Benchmark for CoSn-type NiIn

Lattice constant c
- calculated, DFT (r2SCAN): 4.331 Å
- experiment: 4.34 Å (CoSn type (B35))

Lattice constant a
- calculated, DFT (r2SCAN): 5.219 Å
- experiment: 5.25 Å (CoSn type (B35))
- experiment: 5.2 Å (ε, B35, phase stable below 840 C)

Formation energy
- calculated, r2SCAN+rVV10: -0.221 eV/atom
- calculated, DFT (r2SCAN): -0.222 eV/atom
- experiment: -47.3 kJ/mol, or -0.245 eV per atom (formation enthalpy, at 298 K)
- experiment: -47.35 kJ/mol, or -0.2454 eV/atom (formation enthalpy, 298.15 K, experimental value quoted from Schmid)